{"formula": "MoHfGaAlO8", "sg": "Cm", "case": "+1.2% (010) biaxial strain", "xc": "vdW-DF-C09", "volume per atom [Å³ per atom]": 12.6}
{"formula": "TaVS5", "sg": "I4mm", "xc": "GGA-PBEsol", "volume per atom [Å³ per atom]": 30.9}
{"formula": "GaAlP2", "sg": "R3m", "case": "at 3 GPa", "xc": "revPBE+D3(BJ)", "volume per atom [Å³ per atom]": 19.2}
{"formula": "beta-CoAl", "xc": "GGA-PBEsol", "volume per atom [Å³ per atom]": 11.2}
{"formula": "ordered Hg0.5Zn0.5Te", "sg": "P-4m2", "case": "ε_[110] = -1.5%, uniaxial", "xc": "GGA-PBEsol", "volume per atom [Å³ per atom]": 31.0}
{"formula": "alpha-quartz germanium dioxide", "experiment": "volume = 13.54 Å³/atom (298 K, diffraction)", "xc": "GGA-PBE", "volume per atom [Å³ per atom]": 14.3}
{"formula": "Sr2PtPd3As4", "sg": "Cm", "case": "-2.4% biaxial strain in the (001) plane", "xc": "GGA-PBE", "volume per atom [Å³ per atom]": 20.2}
{"formula": "Ba2LaAg3O6", "sg": "P4/mmm", "case": "+3% biaxial strain in the (110) plane", "xc": "SevenNet-0 (machine-learned potential)", "volume per atom [Å³ per atom]": 19.1}
{"formula": "indium oxide (In2O3)", "sg": "P-3m1", "experiment": "In2O3 (R-3c): volume = 12.61 Å³/atom (diffraction)", "xc": "GGA-PBEsol", "volume per atom [Å³ per atom]": 12.3}
{"formula": "iridium monosilicide (IrSi)", "sg": "P213", "experiment": "IrSi (Pnma): volume = 13.99 Å³/atom (diffraction)", "xc": "GGA-PBE", "volume per atom [Å³ per atom]": 13.6}
{"formula": "ordered SnS0.5Se0.25Te0.25", "sg": "C2/m", "case": "-0.5% (100) biaxial strain", "xc": "optB88-vdW", "volume per atom [Å³ per atom]": 27.4}
{"formula": "B6N5P", "sg": "P-6m2", "xc": "GFN1-xTB (tight binding)", "volume per atom [Å³ per atom]": 10.1}
{"formula": "Fe4CoPdNi2", "sg": "Amm2", "case": "+3% biaxial strain in the (001) plane", "xc": "EAM (force field)", "volume per atom [Å³ per atom]": 12.3}
{"formula": "Cd2Bi2O7", "sg": "C2/m", "xc": "r²SCAN", "volume per atom [Å³ per atom]": 16.6}
{"formula": "NbVCN", "sg": "R3m", "case": "-0.8% (0001) biaxial strain", "xc": "GGA-PBE", "volume per atom [Å³ per atom]": 10.0}
{"formula": "ordered PtGe0.25Si0.75", "sg": "Pm", "case": "+0.5% (001) biaxial strain", "xc": "PET-OMAD-S (machine-learned potential)", "volume per atom [Å³ per atom]": 15.3}
{"formula": "Pt3NiGeSi3", "sg": "Pm", "xc": "PET-OMat-S (machine-learned potential)", "volume per atom [Å³ per atom]": 14.9}
{"formula": "barium hexaboride (BaB6)", "sg": "Pm-3m", "experiment": "volume = 11.11 Å³/atom (diffraction)", "xc": "PET-OMat-S (machine-learned potential)", "volume per atom [Å³ per atom]": 11.2}
{"formula": "wolframite-type magnesium tungstate", "sg": "P2/c", "case": "-2% (010) biaxial strain", "experiment": "unstrained MgWO4 (P2/c): volume = 11.00 Å³/atom (diffraction)", "xc": "r²SCAN", "volume per atom [Å³ per atom]": 10.7}
{"formula": "cadmium metastannate (CdSnO3)", "sg": "R32", "xc": "GGA-PBE", "volume per atom [Å³ per atom]": 13.5}
{"formula": "cesium silver antimony chloride double perovskite", "sg": "Fm-3m", "case": "+2% (110) biaxial strain", "experiment": "unstrained Cs2AgSbCl6 (Fm-3m): volume = 30.32 Å³/atom (213 K, diffraction)", "xc": "GGA-PBEsol", "volume per atom [Å³ per atom]": 30.1}
{"formula": "ScYN2", "sg": "P-4m2", "xc": "GGA-PBEsol", "volume per atom [Å³ per atom]": 15.9}
{"formula": "Sr2SCl2", "sg": "Ibam", "xc": "GGA-PBE", "volume per atom [Å³ per atom]": 33.9}
{"formula": "HfZrTi2O8", "sg": "Pm", "xc": "MACE-MPA-0+D3(BJ) (machine-learned potential)", "volume per atom [Å³ per atom]": 10.9}